First-principles data

compound & symmetry & system & theory & remark & result & experiment \\
\hline
LiCuHBr & R3m & (11-20) surface, 7.5 Å film & PBE & - & vertical distance between the film's topmost and bottommost nuclei 6.284 Å; closest atom–atom distance 1.551 Å & - \\
indium aluminum arsenide (In4AlAs5) & No. 119 & Mg substitutional on In (Mg(In)) (site 1 of 2), with 25% magnesium & PBEsol & - & calculated widest band gap in the vicinity of the Fermi level 0.313 eV; calculated HOMO-LUMO gap 0.000 eV & - \\
MoSSe & P-3m1 & sheet, 1 layer & rev-vdW-DF2 & - & calculated smallest valence-to-conduction band gap at the same k-point 1.677 eV & - \\
monoclinic silver telluride & - & - & PBEsol & - & V/N 22 Å3/atom & volume 22.56 Å³/atom (297 K, diffraction) \\
ditungsten boride & No. 140 & - & r²SCAN & - & calculated electronic band gap 0.0 eV & band gap 0 eV (a metal, no gap) \\
GaInPSb & No. 160 & - & SevenNet-l3i5 (machine-learned potential) & - & V/N 28 Å3/atom & - \\
HZO & No. 88 & - & PBEsol & - & ρ_calc 8.380 g/cc; average nearest-neighbor distance ⟨dNN⟩ 2.064 Å; a-axis lattice constant 5.057 Å; c-axis length 10.34 Å; average distance d_avg from Zr to the 4 nearest atoms 2.073 Å & - \\
C15 V2Zr & No. 227 & W substitutional on Zr (W(Zr)), site fraction 1/8 & PBE & doubtful & N(E) within ~0.4 eV of EF 1.605 states/eV per atom & - \\
copper indium aluminum oxide (Cu2InAlO4) & No. 164 & (11-20) surface plane, film 4.6 angstroms in thickness & PBEsol+U & - & VBM depth below vacuum 4.8 eV & - \\
rutile tungsten dioxide (001) surface & No. 136 & film 6.7 angstroms in thickness & PBE & doubtful: it includes the strain energy of another functional's geometry & γ_surf 1.5 J/m² & - \\
La2CoNi7Zn2 & P-6m2 & - & optB88-vdW & - & N(E) within ~0.4 eV of EF 0.872 states/eV per atom; spin polarization around the Fermi energy -24.18 %; highest spin magnetic moment among all atomic sites 0.849 Bohr magnetons & - \\
CGeSi2 & No. 156 & neutral Si-on-Ge antisite defect (Si(Ge)) (site 1 of 3), simulation box of 36 atoms & r²SCAN & - & N(E) within ~0.4 eV of EF 0.167 states/eV per atom & - \\